{"compound": "Sn3S4Se2", "space_group": "Cm", "method": "PBE+D3(BJ)", "volume [Å³/atom]": 23}
{"compound": "Cu2O", "space_group": "Pn-3m", "system": "+0.75% biaxial strain in the (001) plane", "method": "PBEsol", "volume [Å³/atom]": 13, "observed": "unstrained Cu2O (Pn-3m): volume 12.96 Å³/atom (diffraction)"}
{"compound": "wurtzite gallium monoarsenide", "space_group": "P63mc", "method": "MACE-MPA-0 (machine-learned potential)", "volume [Å³/atom]": 24, "observed": "GaAs (F-43m): volume 22.59 Å³/atom (diffraction)"}
{"compound": "sulvanite-type copper tantalum selenide", "space_group": "P-43m", "method": "PET-MAD-S 1.6 (machine-learned potential)", "volume [Å³/atom]": 23}
{"compound": "ordered In0.125Ga0.875As", "space_group": "P3m1", "method": "GFN1-xTB (tight binding)", "volume [Å³/atom]": 24}
{"compound": "fluorite-type cobalt disilicide", "space_group": "Fm-3m", "system": "pressure: 6 GPa", "method": "PBEsol", "volume [Å³/atom]": 12, "observed": "CoSi2 (Fm-3m) at ambient pressure: volume 12.87 Å³/atom (diffraction)"}
{"compound": "VAl", "space_group": "P-6m2", "system": "under biaxial strain of +3% in the (0001) plane", "method": "PBEsol", "volume [Å³/atom]": 15}
{"compound": "indium(II) telluride (InTe)", "space_group": "P63/mmc", "system": "under biaxial strain of -3.6% in the (0001) plane", "method": "PBEsol+D3(BJ)", "volume [Å³/atom]": 31, "observed": "unstrained InTe (Fm-3m): volume 29.22 Å³/atom (diffraction)"}
{"compound": "PbSnSSe", "space_group": "P4/mmm", "system": "uniaxially strained by +1% along [110]", "method": "PET-OMat-S (machine-learned potential)", "volume [Å³/atom]": 28}
{"compound": "MnFeNi", "space_group": "I4mm", "system": "under biaxial strain of +1.5% in the (001) plane", "method": "PBEsol", "volume [Å³/atom]": 10}
{"compound": "Pb3SnS4", "space_group": "P4/mmm", "method": "PBE", "volume [Å³/atom]": 27}
{"compound": "Sn2GeSe6", "space_group": "P-31m", "method": "PBE+D3(BJ)", "volume [Å³/atom]": 25}
{"compound": "GaAl6Sb7", "space_group": "I-4m2", "method": "PET-OMat-S+D3(BJ) (machine-learned potential)", "volume [Å³/atom]": 29}
{"compound": "2H-WSSe", "method": "PET-OMat-S+D3(BJ) (machine-learned potential)", "volume [Å³/atom]": 19}
{"compound": "Be3CaO4", "space_group": "Amm2", "method": "PBE", "volume [Å³/atom]": 10}
{"compound": "Pb2SnTiO6", "space_group": "P4mm", "method": "PBE", "volume [Å³/atom]": 14}
{"compound": "BeGa2O4", "space_group": "P21/m", "method": "PBE", "volume [Å³/atom]": 12}
{"compound": "TiV3O6", "space_group": "R3", "system": "under biaxial strain of +1% in the (0001) plane", "method": "MACE-MPA-0 (machine-learned potential)", "volume [Å³/atom]": 11}
{"compound": "Al2PAs", "space_group": "P-4m2", "method": "RPBE", "volume [Å³/atom]": 23}
{"compound": "rock-salt PbTe", "space_group": "Fm-3m", "system": "-0.5% biaxial strain in the (110) plane", "method": "MACE-MPA-0 (machine-learned potential)", "volume [Å³/atom]": 35, "observed": "unstrained PbTe (Fm-3m): volume 33.73 Å³/atom (diffraction)"}
{"compound": "TaNbC2", "space_group": "R-3m", "method": "LDA", "volume [Å³/atom]": 11}
{"compound": "Au5Sn", "space_group": "R32", "method": "PET-OMat-S (machine-learned potential)", "volume [Å³/atom]": 19, "observed": "volume 17.88 Å³/atom (diffraction)"}
{"compound": "ordered MgSn0.5Ge0.5O3", "space_group": "R3", "method": "PET-OMat-S (machine-learned potential)", "volume [Å³/atom]": 11}
{"compound": "Ti3V2N5", "space_group": "R-3m", "system": "uniaxially strained by +2% along [0001]", "method": "r2SCAN", "volume [Å³/atom]": 9}
{"compound": "zincite (zinc monoxide)", "system": "uniaxially strained by +1% along [0001]", "method": "PET-OMAD-S (machine-learned potential)", "volume [Å³/atom]": 12, "observed": "unstrained ZnO (P63mc): volume 11.80 Å³/atom (diffraction)"}
{"compound": "SnMoS4", "space_group": "P-6m2", "method": "r²SCAN+D3(BJ)", "volume [Å³/atom]": 20}
{"compound": "PbSnSTe", "space_group": "R3m", "method": "PBE", "volume [Å³/atom]": 30}
{"compound": "Cs2MnTe2", "space_group": "Ibam", "method": "PBEsol", "volume [Å³/atom]": 42, "observed": "volume 43.20 Å³/atom (diffraction)"}
{"compound": "orthorhombic GeNi", "space_group": "Pnma", "method": "PET-OMAD-S (machine-learned potential)", "volume [Å³/atom]": 13, "observed": "volume 13.40 Å³/atom (diffraction)"}
{"compound": "HfZr5N6", "space_group": "P2/m", "method": "PET-OMat-S (machine-learned potential)", "volume [Å³/atom]": 12}
{"compound": "ordered Ta0.5Nb0.5Co2", "space_group": "P-3m1", "method": "PBE", "volume [Å³/atom]": 13}
{"compound": "vanadium(III) oxyfluoride (VOF)", "space_group": "P21/c", "method": "CHGNet 0.3.0 (machine-learned potential)", "volume [Å³/atom]": 11}